formula; symmetry; system; functional; remark; result; lab value
Cl4Pb; C2/c, no. 15; -; GW (G0W0 from HSE06); -; calculated lowest direct bandgap 4.390 eV; -
AgInSeTe; I2_12_12_1, no. 24; -; TPSSh; -; calculated lowest direct bandgap 0.758 eV; -
tetragonal AgGaS2; -; -3% biaxial strain in the (001) plane; DD-r²SCANH; -; calculated lowest direct bandgap 2.601 eV; unstrained AgGaS2 (chalcopyrite, I-42d): band gap = 2.73 eV (300 K)
Mg2O4Si; Cmc2_1, no. 36; -1.2% biaxial strain in the (001) plane; MS0; -; calculated lowest direct bandgap 5.811 eV; unstrained Mg2O4Si (forsterite, Pnma): band gap = 8.7 eV (300 K, normal-incidence specular reflectance)
C4Sn3Ti; R3m, no. 160; -; HSE06; -; calculated lowest direct bandgap 2.503 eV; -
Ba2O3Zn; Pnma, no. 62; -; GW (G0W0 from r²SCAN); -; calculated lowest direct bandgap 4.135 eV; -
Al2As3Ga4P3; P-4m2, no. 115; +3% uniaxial strain along [100]; DD-RSH-CAM; -; calculated lowest direct bandgap 1.839 eV; -
ordered Cd0.2Zn0.8S0.6Te0.4; R3m, no. 160; at 1 GPa; HSE06; -; calculated lowest direct bandgap 1.308 eV; -
AlLaO3; P6_3/mmc, no. 194; -; r²SCANh; -; calculated lowest direct bandgap 4.870 eV; AlLaO3 (R-3c): band gap = 5.6 eV (single crystal, optical measurement)
AlIn5N6; P3m1, no. 156; -; TASK; -; calculated lowest direct bandgap 0.816 eV; -
Hf2GeN4; I-42d; +2.4% uniaxial strain along [001]; LDA; -; calculated lowest direct bandgap 1.512 eV; -
4H-CSi; -; -1.5% biaxial strain in the (11-20) plane, other dimensions held; DD-r²SCANH; -; calculated lowest direct bandgap 4.705 eV; unstrained CSi (cubic, F-43m): smallest direct gap = 6.0 eV (300 K)
CuGa3Sb2Te2; P-4m2, no. 115; -; HISS; -; "calculated lowest direct bandgap 1.008 eV; hole effective mass mh* harmonically averaged over directions 0.159 mₑ"; -
MgHfO3; R3c; -; HSE06; -; calculated lowest direct bandgap 7.044 eV; -
Hf2O7Pb3; I4/mmm, no. 139; on the lattice of Ba3Hf2O7; revPBE0; -; calculated lowest direct bandgap 3.739 eV; -
AlCdInSe3Te; P1, no. 1; +1.2% uniaxial strain along [100]; HISS; -; calculated lowest direct bandgap 2.469 eV; -
ordered Al0.6Ga0.4P0.2As0.8; Imm2, no. 44; at 2 GPa; PBEsol+D3; -; calculated lowest direct bandgap 1.360 eV; -
CdCsP; P-6m2, no. 187; -; LDA (VWN); doubtful: the gap is so narrow that the bands may be crossed or inverted; calculated lowest direct bandgap 0.127 eV; -
Cu2HgO4; I4_1/amd, no. 141; on the lattice of Cu2ZnO4; B3LYP+SOC; -; calculated lowest direct bandgap 2.467 eV; -
LaTe2; C2/m, no. 12; -; HSE06; -; calculated lowest direct bandgap 1.467 eV; -
ordered Mg0.8Zn0.2O; I4/mmm, no. 139; -; r2SCAN; -; calculated lowest direct bandgap 4.495 eV; -
ordered In0.25Ga0.25Al0.5P; P-42m, no. 111; -; evGW0@r²SCAN; -; calculated lowest direct bandgap 2.311 eV; -
NOP; P3_2, no. 145; -; PBEsol; -; calculated lowest direct bandgap 5.543 eV; -
H3ISi; Pmn2_1, no. 31; -; r²SCAN+D3(BJ); -; calculated lowest direct bandgap 3.806 eV; -